{"compound": "Pd3P", "space_group": "Pnma, No. 62", "system": "(010) surface plane, 3.7 Å film", "method": "GGA-PBE", "remark": "doubtful: it includes the strain energy of another functional's geometry", "surface energy [J/m²]": 1.20}
{"compound": "aluminium monoxycarbide (Al2CO)", "space_group": "Ima2, No. 46", "system": "O-site Se (SeO) (site 2 of 2), 1 in 8", "method": "GGA-PBE", "lattice constant a [Å]": 6.478, "lattice constant b [Å]": 6.519, "lattice constant c [Å]": 9.298, "mean distance from the doped site to its 4 nearest neighbours [Å]": 2.356, "change in volume per atom [%]": 5.726}
{"compound": "AsP", "space_group": "C2, No. 5", "system": "2D sheet, 3 layers", "experimental value": "bulk P0.5As0.5 (alloy, Cmce): band gap 0.26 eV (absorption edge from polarised infrared reflection)", "method": "PBE+rVV10L", "remark": "doubtful: the gap is so narrow that the bands may be crossed or inverted", "theoretical band gap [eV]": 0.06}
{"compound": "indium(II) telluride (InTe)", "space_group": "P63/mmc, No. 194", "system": "2D sheet, 1 layer", "method": "MACE-MPA-0+D3(BJ) (machine-learned potential)", "cleavage energy [J/m²]": 0.28}
{"compound": "ZrSnS4", "space_group": "Imma", "system": "neutral Sn-on-S antisite (next to 2 Sn and 1 Zr), 24-atom cell, from the pure elements", "method": "r²SCAN", "defect formation energy [eV]": 0.53}
{"compound": "MoReS2Te2", "space_group": "Imm2, No. 44", "system": "Re-site Sb (SbRe), 1 in 4", "method": "r²SCAN", "substitution energy [eV]": 1.90}
{"compound": "Ta2MoCo", "space_group": "Fm-3m, No. 225", "method": "MACE-MPA-0 (machine-learned potential)", "energy of formation [eV per atom]": -0.16}
{"compound": "Al3As2Sb", "space_group": "P3m1", "system": "(11-20) surface, 8.3 Å film", "method": "r²SCAN", "ionization potential [eV]": 5.36}